First-principles data

We ran DFT (r2SCAN) on YFe$_2$O$_4$ (P2/c) and found that its volume is 13.0 Å³ per atom.
When Ag2ICl (R-3m) is calculated with r2SCAN+rVV10, the volume is 24.3 Å³ per atom.
When manganese monoselenide (Cm) is calculated with r2SCAN+rVV10, the volume is 22.6 Å³ per atom. In experiments on MnSe (P63mc), the volume is 24.70 Å³/atom (diffraction).
When GdAuSn (P6$_3$mc) is calculated with DFT (PBE), the volume is 24.4 Å³ per atom.
When TiMn2 (P63/mmc) is calculated with DFT (PBEsol), the volume is 12.2 Å³ per atom. Experiment gives it a volume of 13.27 Å³/atom (diffraction).
When Tl$_2$MnPdF$_6$ (P4/mmm) is calculated with r2SCAN+U, the volume is 15.6 Å³ per atom.
We ran r2SCAN+rVV10 on tetragonal Br4Cs2I2Pd (I4/mmm) and found that its volume is 35.0 Å³ per atom. Experimentally, it has a volume of 36.38 Å³/atom (diffraction).
When caesium metaphosphate (Pca2$_1$) is calculated with r2SCAN+rVV10, the volume is 19.1 Å³ per atom.